Computed values

With HSE06, we obtain for AgAlP2S6 (Fdd2, #43) a theoretical least direct gap of 3.15 eV and a theoretical band gap with spin-orbit coupling of 3.13 eV.

With HSE06, we obtain for Na6Hf2O7 (C2/c) a theoretical least direct gap of 4.86 eV.

Calculations on Sc2In4O9 (P-3c1, #165) with HSE06 yield a theoretical least direct gap of 4.14 eV.

With HSE06, we obtain for Cu2ZnGeSe2S2 (Pmn21, #31) a theoretical least direct gap of 1.45 eV and a theoretical band gap with spin-orbit coupling of 1.44 eV. In the lab, Cu2ZnGeSe2S2 (alloy, I-4) shows a band gap of 1.69 eV (film, external quantum efficiency edge).